{"compound": "α-ThSi2-type CaSi2", "method": "DFT-r2SCAN", "enthalpy of formation [eV/atom]": -0.41, "lab value": "CaSi2 (C12, R-3m): formation enthalpy = -151 kJ/mol (298 K)"}
{"compound": "ErCoGa", "space_group": "Pnma", "method": "DFT-PBEsol", "enthalpy of formation [eV/atom]": -0.54}
{"compound": "SmNi2Sn2", "space_group": "P21/m", "method": "DFT-r2SCAN", "enthalpy of formation [eV/atom]": -0.54}
{"compound": "Sc2GaTe", "space_group": "R-3m", "method": "r2SCAN+rVV10", "enthalpy of formation [eV/atom]": -0.92}
{"compound": "Ruddlesden-Popper Sr2TiO4", "space_group": "I4/mmm", "method": "DFT-r2SCAN", "enthalpy of formation [eV/atom]": -3.34, "lab value": "formation enthalpy = -2288 kJ/mol, or -3.387 eV/atom (298 K, Kubaschewski's thermochemical tables)"}
{"compound": "C49 TiSi2", "space_group": "Cmcm", "method": "r2SCAN-L", "enthalpy of formation [eV/atom]": -0.46, "lab value": "TiSi2 (Fddd): formation enthalpy = -170.9 kJ/mol (powder, high-temperature calorimetry)"}
{"compound": "MnVO4", "space_group": "Cmcm", "method": "DFT-r2SCAN", "enthalpy of formation [eV/atom]": -2.32}
{"compound": "Sr16LaSc7W8O48", "space_group": "P-1", "method": "r2SCAN+U", "enthalpy of formation [eV/atom]": -3.16}
{"compound": "Ta2OsB2", "space_group": "P4/mnc", "method": "DFT-r2SCAN", "enthalpy of formation [eV/atom]": -0.71}
{"compound": "Tb3Ni2B2N3", "space_group": "I4/mmm", "method": "DFT-r2SCAN", "enthalpy of formation [eV/atom]": -1.37}
{"compound": "ordered CdGeAs1.5P0.5", "space_group": "C2", "method": "DFT-HSE06", "enthalpy of formation [eV/atom]": -0.14}
{"compound": "CaZrAs2", "space_group": "R-3m", "method": "DFT-r2SCAN", "enthalpy of formation [eV/atom]": -1.41}
{"compound": "Nb36CuGa17C18", "space_group": "P-6m2", "method": "DFT-r2SCAN", "enthalpy of formation [eV/atom]": -0.59}
{"compound": "Ge5F12", "space_group": "P21/c", "method": "DFT-r2SCAN", "enthalpy of formation [eV/atom]": -2.32}
{"compound": "Nd2MgNi2", "space_group": "P4/mbm", "method": "DFT-r2SCAN", "enthalpy of formation [eV/atom]": -0.25}
{"compound": "Zr2Ni2Pb", "space_group": "Cmmm", "method": "DFT-r2SCAN", "enthalpy of formation [eV/atom]": -0.45}
{"compound": "hexagonal InGaO3", "space_group": "P63/mmc", "method": "DFT-r2SCAN", "enthalpy of formation [eV/atom]": -1.96}
{"compound": "L12 Pt3Sn", "space_group": "Pm-3m", "method": "DFT (LDA)", "enthalpy of formation [eV/atom]": -0.39, "lab value": "formation enthalpy = -200 kJ/mol, or -0.52 eV per atom (give or take 0.022, at 298 K, by direct calorimetry)"}
{"compound": "Sc3AuN", "space_group": "Imma", "method": "DFT-r2SCAN", "enthalpy of formation [eV/atom]": -1.33}
{"compound": "URhGa5", "space_group": "P4/mmm", "method": "DFT-r2SCAN", "enthalpy of formation [eV/atom]": -0.55}
{"compound": "Zr7Te", "space_group": "Fm-3m", "method": "DFT-r2SCAN", "enthalpy of formation [eV/atom]": -0.18}
{"compound": "La3ZnSi3", "space_group": "Cmcm", "method": "DFT-r2SCAN", "enthalpy of formation [eV/atom]": -0.65}
{"compound": "FeAl15Ge16O48", "space_group": "P312", "method": "DFT-r2SCAN", "enthalpy of formation [eV/atom]": -2.40}
{"compound": "Ti2C", "space_group": "R-3m", "method": "DFT-r2SCAN", "enthalpy of formation [eV/atom]": -0.73}